First-principles data

* AgHf2N3 (R-3m), (11-20) surface, 9.8 Å film: PBEsol ionization energy 4.39 eV
* InGa3N2As2 (Pm): SevenNet-l3i5 (machine-learned potential) mean atomic volume 18.2 Å3/atom
* HfZrCN (R3m), neutral N-on-C antisite, under +2% of biaxial strain in the (0001) plane, 28-atom cell, from the pure elements: PET-OMAD-S (machine-learned potential) E_form -1.77 eV
* TiNbRu4Al2 (R-3m), (10-10) surface, 6.2 Å film: WC average DOS within approximately ±0.2 eV of the Fermi level 0.659 states/eV per atom
* rutile GeO2 (P42/mnm), (100) surface, 11.1 Å film: PBEsol electron affinity χ 6.26 eV
* Ir: PBEsol average DOS within approximately ±0.4 eV of the Fermi level 0.942 states/eV per atom, isotropically averaged Drude plasma energy 10.69 eV, direction-averaged resistivity scaling figure of merit (ρ0λ) 3.680 10⁻¹⁶ Ω m²; vs expt.: Ir (Fm-3m): product of resistivity and mean free path 3.8 10⁻¹⁶ Ω m² (film, 295 K, by Fuchs' model, Fuchs-Sondheimer fit of resistivity against thickness)
* BN (P-6m2), sheet, 2 layers: PBEsol direction-averaged hole mass mh (harmonic mean) 1.298 mₑ
* epsilon-Ti2N (P4_2/mnm): PET-OMAD-S (machine-learned potential) formation energy from the elements -1.49 eV atom⁻¹; vs expt.: formation enthalpy -397.4 kJ/mol (handbook value quoted as experimental)